Simulation summary

Task: estimate the LDA result for Ru4GeSi in P-6m2 (at p = 6 GPa).
Answer: DOS within ~0.2 eV of E_F 1.361 states/eV per atom

Task: estimate the LDA result for a sheet of Hf2ZrSnSe8 (isotropic in-plane strain of -1%).
Answer: E_vac − E_F 5.73 eV

Task: estimate the PET-OMAD-S (machine-learned potential) result for In3GaAl2Sb6 in P3m1.
Answer: bulk modulus B_0 45 GPa

Task: estimate the GW (G₀W₀@PBE) result for Ga3AlO6 in R3.
Answer: theoretical direct band gap 5.055 eV
Measurements on Al0.5Ga1.5O3 (alloy, monoclinic beta, C2/m) find a band gap of 5.15 eV (film, XPS energy loss onset).

Q: What does r2SCAN give for Au2HgSiTe4 in I-42m?
A: The arithmetic mean of the Voigt and Reuss shear moduli is 15.71 GPa, the Young's modulus (Voigt–Reuss–Hill average) is 42.83 GPa, the C11 is 66.21 GPa, the C12 is 44.34 GPa, the C13 is 46.77 GPa and the C33 is 61.12 GPa.

Q: What does EAM (force field) give for D022 TiAl3 (+1.5% (001) biaxial strain) (remark: doubtful: it relaxed to a cell whose proportions differ from the given one's by over 8%)?
A: The average volume per atom is 16.9 Å3/atom.

Task: estimate the LDA result for Ta2VC3 in Immm (+2.4% (001) biaxial strain).
Answer: DOS within ~0.2 eV of E_F 0.481 states/eV per atom

Task: estimate the PBEsol result for Ga2PAs in P3m1 (-3% (10-10) biaxial strain, out-of-plane dimension fixed).
Answer: E_strained − E_unstrained 25.35 meV per atom and mean in-plane stress σ_∥ (positive = tensile) -6.572 GPa

Task: estimate the r2SCAN+rVV10 result for TaV4WC6 in P-6 (+1.6% (0001) biaxial strain, out-of-plane dimension fixed).
Answer: theoretical VBM–CBM gap 0.00 eV

Task: estimate the HSE06 result for a sheet of MoSeTe (remark: doubtful: the step to a band edge, which was taken from another method's bands, may not hold here).
Answer: conduction band minimum below the vacuum level 4.01 eV

Q: What does PBE give for B2 NbRu in Pm-3m (remark: without LO-TO splitting)?
A: The ω_max(Γ) is 120 1/cm.

Task: estimate the LDA result for SnSi2Ge3 in P3m1 (under uniaxial strain of +0.5% in the [0001] direction).
Answer: unit cell dimension a 4.014 Å, unit cell dimension c 9.912 Å, crystal density 4.717 g/cm^3, average nearest-neighbor distance ⟨d_NN⟩ 2.416 Å, minimum first-shell coordination distance d_min of Ge 2.370 Å and first-shell Ge bond distance (max.) 2.623 Å

Task: estimate the revPBE result for HfTiN2 in P4/mmm (+1% (100) biaxial strain, out-of-plane dimension fixed).
Answer: DOS within ~0.2 eV of E_F 0.408 states/eV per atom and Fermi-surface average of v_F 7.407 10⁵ m/s

Task: estimate the PBEsol result for ZnSe in R3m (+1.5% (0001) biaxial strain).
Answer: unit cell dimension a 4.044 Å, unit cell dimension c 58.12 Å, crystal density 5.240 g/cm^3, average nearest-neighbor distance ⟨d_NN⟩ 2.447 Å, minimum first-shell coordination distance d_min of Se 2.444 Å and first-shell Se bond distance (max.) 2.464 Å
When unstrained ZnSe (zincblende, F-43m) is measured, the density is 5.261 g/cm³.

Task: estimate the PBE result for Ti3VO8 in Cm (-1% (001) biaxial strain).
Answer: first-shell V bond distance (max.) 1.665 Å and out-of-plane strain normal to (001) 0.950 %

Q: What does revTPSS give for WMoO6 in P4/mmm (at p = 7.5 GPa)?
A: The average volume per atom is 13.5 Å3/atom.

Task: estimate the rev-vdW-DF2 result for 1T-PtTe2.
Answer: DOS within ~0.2 eV of E_F 0.429 states/eV per atom

Task: estimate the r2SCAN result for AlBN2 in P3m1.
Answer: theoretical VBM–CBM gap 2.51 eV

Q: What does LDA give for Cu2ZrP2 in P-3m1 (under uniaxial strain of -1.2% in the [0001] direction)?
A: The average volume per atom is 14.6 Å3/atom.

Q: What does LDA give for PF4Br in P4/nmm (keeping the PF4I lattice) (remark: doubtful)?
A: The harmonic mean of the directional hole effective masses is 2.763 m₀.

Task: estimate the HSE06 result for Sr3Mn2O8 in R-3m (on the lattice of Ba3Mn2O8).
Answer: theoretical VBM–CBM gap 3.28 eV

Task: estimate the HSE06 result for Sn11VO24 in Pmm2.
Answer: theoretical VBM–CBM gap 0.00 eV

Q: What does PBEsol give for PbCuTe2 in P4/mmm?
A: The DOS within ~0.2 eV of E_F is 0.615 states/eV per atom.

Task: estimate the PBE+U result for SrTiO3 in Amm2 (keeping the BaTiO3 lattice).
Answer: theoretical direct band gap 2.760 eV
When unstrained SrTiO3 (cubic perovskite, Pm-3m) is measured, the smallest direct gap is 3.77 eV (single crystal, 300 K, spectroscopic ellipsometry).